C20H8N2S4 (P21/c): calculated and measured properties

Volume. Calculations give 12 Å³/atom with HSE06+D3, 11.52 Å³/atom with r²SCAN+D3(BJ), 11.51 Å³/atom with rVV10 and 11.44 Å³/atom with r²SCAN+rVV10. Experiment gives 11.75 Å³/atom (173 K, diffraction).